{"formula": "ZnMoO4", "sg": "P2/c", "xc": "r2SCAN+U+rVV10", "atomic volume [Å3/atom]": 10.8, "lab value": "ZnMoO4 (P-1): volume = 14.27 Å³/atom (diffraction)"}